DFT results

Within HSE06@PBE, the As1 Ga3 P2 (010) surface (space group Imm2) (11.7 Å film) is found to have an IP of 5.51 eV.

A sheet of 3R-MoS2 (space group R3m) (5 layers) was studied in LDA (remark: doubtful), where its IP equals 5.38 eV. When MoS2 (2H monolayer, P63/mmc) is measured, the ionisation energy is 6.02 eV (monolayer, UPS).

Within PBE+D3(BJ), a two-dimensional crystal of S5 Se1 Sn3 (space group R3) (1 layer) (remark: doubtful) is found to have an IP of 6.64 eV.

A two-dimensional crystal of β-ZrNCl (2 layers) was studied in r2SCAN+rVV10, where its IP equals 6.86 eV.

The (11-20) surface of BeGeAs2 (space group R3m) (7.6 Å film) was studied in PW91, where its IP equals 4.97 eV.

Within LDA, a sheet of WMoS2Te2 (space group Cm) (2 layers) is found to have an IP of 5.19 eV.

A (110)-cut slab of Cs1 I1 (about 11 Å thick) was studied in LDA, where its IP equals 5.37 eV.

the Ge1 Sc2 Te4 (100) surface (space group I-4m2) (8.9 Å film) was studied in PBEsol, where its IP equals 4.93 eV.

the Ba1 Hf2 O6 Sr1 (100) surface (space group I-42m) (8.7 Å film) was studied in PBEsol, where its IP equals 5.88 eV.

Within LDA, a two-dimensional crystal of Au1 I1 (space group P4_2/ncm) (3 layers) is found to have an IP of 4.94 eV.

Within LDA, the O2 Si1 (010) surface (space group Cc) (4.4 Å film) is found to have an IP of 8.73 eV. As measured, O2 Si1 (amorphous) has an ionisation energy of 9.4 eV.

Within PBEsol, the Cd1 Ge1 Te4 Tl2 (100) surface (space group I-42m) (8.3 Å film) is found to have an IP of 5.28 eV.

A (110)-cut slab of In1 N1 (about 11 Å thick) was studied in LAK, where its IP equals 5.47 eV.

A two-dimensional crystal of Sb2 Se2 Te1 (space group R3m) (3 layers) was studied in optB88-vdW (remark: doubtful), where its IP equals 5.61 eV.

A two-dimensional crystal of B1 N1 (space group P-6m2) (1 layer) was studied in rev-vdW-DF2, where its IP equals 5.97 eV.

the ordered Ga0.8Al0.2As (010) surface (space group Cm) (6.1 Å film) was studied in HSE06@PBE, where its IP equals 5.44 eV.